{"formula": "cubic intermetallic CaLiLuIn", "sg": "F-43m", "xc": "r2SCAN", "calculated energy band gap [eV]": 0.00}
{"formula": "monoclinic intermetallic NbV2Al3", "sg": "C2/m", "xc": "HSE06", "electronic density of states near the Fermi level (within about 0.4 eV) [states/eV per atom]": 0.462, "polycrystalline shear modulus in the Voigt-Reuss-Hill approximation [GPa]": 62.09, "Young's modulus (Voigt–Reuss–Hill average) [GPa]": 164.4, "largest normal-mode wavenumber at the simulation cell's Brillouin-zone center [1/cm]": 373.4, "formation energy referenced to the Cmmm phases of VAl and NbAl [meV/atom]": 2.949, "Poisson's ratio from the Hill-averaged bulk and shear moduli": 0.324}
{"formula": "BaLaPd2P2", "sg": "P-3m1", "xc": "PET-MAD-S 1.6 (machine-learned potential)", "volume per atom [Å^3/atom]": 22.7}
{"formula": "SrO2", "sg": "Immm", "case": "+1% uniaxial strain along [100]", "xc": "PBEsol", "minimum optical phonon frequency ω_min at the Γ point (imaginary modes negative) [1/cm]": 178.2}
{"formula": "V6MoRh", "sg": "Cmmm", "xc": "PBEsol", "bulk resistivity at room temperature [μΩ cm]": 13.7}
{"formula": "monoclinic ordered K0.5Na0.5InIBr", "sg": "P2/m", "xc": "PBEsol", "one-third of the trace of the high-frequency dielectric tensor": 4.381, "direction-averaged n(0)": 2.093}
{"formula": "cubic intermetallic MgLaScCd", "sg": "F-43m", "xc": "PBEsol", "minimum optical phonon frequency ω_min at the Γ point (imaginary modes negative) [1/cm]": 100.5}
{"formula": "tetragonal Ag2GeMoN4", "sg": "I-4", "xc": "r2SCAN+rVV10", "electron effective mass m* [m₀]": 0.67}
{"formula": "orthorhombic Cu3BiS2Te2", "sg": "Cmm2", "xc": "PBEsol", "remark": "without LO-TO splitting", "ω_max(Γ) [1/cm]": 337}
{"formula": "monoclinic KInS (potassium indium sulfide)", "sg": "P21/m", "xc": "HSE06", "mean bond length between the In site and its 3 nearest neighbours [Å]": 2.810}
{"formula": "Cu2In4BiSbTe4", "sg": "C222", "xc": "r2SCAN", "formation energy per atom [eV atom⁻¹]": -0.28}
{"formula": "tetragonal Ag2ZnBr4 (silver zinc bromide)", "sg": "I-4", "xc": "r2SCAN", "harmonic mean of the directional hole effective masses [m₀]": 1.284}
{"formula": "half-Heusler HfPdSn", "case": "pressure: 1 GPa", "xc": "MACE-MPA-0+D3(BJ) (machine-learned potential)", "volume per atom [Å^3/atom]": 20.8, "lab value": "HfPdSn (F-43m) at ambient pressure: volume 20.83 Å³/atom (diffraction)"}
{"formula": "tetragonal intermetallic Ti3MoCuNi", "sg": "I4/mmm", "xc": "r2SCAN+rVV10", "formation energy per atom [eV atom⁻¹]": -0.18}
{"formula": "YZrCo3Al", "sg": "R3m", "xc": "r2SCAN", "theoretical density [g/cm3]": 7.089, "mean NN distance [Å]": 2.542, "avg. distance from Zr to its 16 NNs [Å]": 2.993, "avg. distance from Y to its 16 NNs [Å]": 2.987}
{"formula": "tetragonal Ni2P (dinickel phosphide)", "sg": "I4/mcm", "case": "pressure: 8 GPa", "xc": "CHGNet 0.3.0 (machine-learned potential)", "remark": "doubtful: it relaxed to a cell whose proportions differ from the given one's by over 8%", "minimum optical phonon frequency ω_min at the Γ point (imaginary modes negative) [1/cm]": 55.22}
{"formula": "rhombohedral ordered Mg0.2Zn0.8Se0.2Te0.8", "sg": "R3m", "case": "pressure: 4 GPa", "xc": "DD-RSH-CAM", "calculated direct band gap [eV]": 2.230}
{"formula": "orthorhombic TiMoSi2 (titanium molybdenum silicide)", "sg": "Pmn21", "xc": "HSE06", "remark": "doubtful: the average over energy may be far from the value at the Fermi level itself, and can even change the other way", "electronic density of states near the Fermi level (within about 0.2 eV) [states/eV per atom]": 0.186}
{"formula": "Ta2AlC MAX phase", "xc": "r2SCAN", "volume per atom [Å^3/atom]": 14.3}
{"formula": "monoclinic Na2MgZrSe4 (sodium magnesium zirconium selenide)", "sg": "P2/m", "case": "(010) biaxial strain, ε = +1%", "xc": "r2SCAN", "volume per atom [Å^3/atom]": 23.4}
{"formula": "tetragonal Hf2Ge (hafnium germanide)", "sg": "I4/mcm", "case": "(001) biaxial strain, ε = -2%", "xc": "HISS", "electronic density of states near the Fermi level (within about 0.2 eV) [states/eV per atom]": 0.329, "average in-plane stress (tensile positive) [GPa]": -5.875}
{"formula": "monoclinic MgGeAs2O8", "sg": "C2/m", "xc": "MACE-MPA-0 (machine-learned potential)", "volume per atom [Å^3/atom]": 12.0}
{"formula": "tetragonal intermetallic AuPd2Sn", "sg": "P4/mmm", "xc": "r2SCAN", "volume per atom [Å^3/atom]": 16.8}
{"formula": "tetragonal ordered Zr0.5Ti0.5ZnSi2", "sg": "P4mm", "xc": "r2SCAN+SOC", "calculated energy band gap [eV]": 0.00}
{"formula": "beta-V2O5", "sg": "P21/m", "case": "+1.2% uniaxial strain along [100]", "xc": "HSE06+D3(BJ)", "calculated energy band gap [eV]": 3.05, "lab value": "unstrained V2O5 (orthorhombic layered (Pmmn)): optical gap 2.3 eV (single crystal, 300 K, transmission EELS)"}
{"formula": "orthorhombic Sr2IrRhN2 (strontium iridium rhodium nitride)", "sg": "Pmmm", "xc": "SCAN+rVV10", "volume per atom [Å^3/atom]": 18.2}
{"formula": "monoclinic Na2ScSbS4", "sg": "P2/m", "xc": "LDA", "volume per atom [Å^3/atom]": 20.3}
{"formula": "Cd2HgZn3Se6", "sg": "P3m1", "xc": "MACE-MPA-0+D3(BJ) (machine-learned potential)", "polycrystalline shear modulus in the Voigt-Reuss-Hill approximation [GPa]": 15.78, "Young's modulus (Voigt–Reuss–Hill average) [GPa]": 43.06, "elastic stiffness coefficient c11 [GPa]": 74.12, "elastic stiffness coefficient c12 [GPa]": 44.06, "elastic stiffness coefficient c13 [GPa]": 36.73, "elastic stiffness coefficient c33 [GPa]": 95.82}
{"formula": "RbZn4P2As", "sg": "P4/mmm", "xc": "HSE06", "minimum optical phonon frequency ω_min at the Γ point (imaginary modes negative) [1/cm]": 45.48}
{"formula": "tetragonal LiAsN2", "sg": "I-42d", "xc": "revTPSS", "remark": "doubtful", "harmonic mean of the directional hole effective masses [m₀]": 0.638}
{"formula": "LiZn2AlO4", "sg": "I-42m", "xc": "PBEsol", "volume per atom [Å^3/atom]": 10.9}
{"formula": "cubic intermetallic MoGa3", "sg": "Pm-3m", "xc": "r2SCAN", "formation energy per atom [eV atom⁻¹]": 0.13}